Simulation summary

* Pt2CdZn (Pmmm): DFT-HSE06 theoretical band-gap energy 0.00 eV
* Ga<sub>2</sub>Ni<sub>2</sub>Ge (P-3m1, No. 164): DFT-PBEsol theoretical band-gap energy 0.00 eV
* ordered Mg<sub>0.5</sub>Cd<sub>0.5</sub>Te<sub>0.5</sub>S<sub>0.5</sub> (Cm, No. 8): DFT-r2SCAN theoretical band-gap energy 1.72 eV
* Bi<sub>2</sub>Cu<sub>2</sub>O<sub>2</sub>SSe (P4mm, No. 99): HISS theoretical band-gap energy 1.63 eV [observed: BiCuOS0.5Se0.5 (alloy, P4/nmm): band gap 0.89 eV (infrared diffuse reflectance)]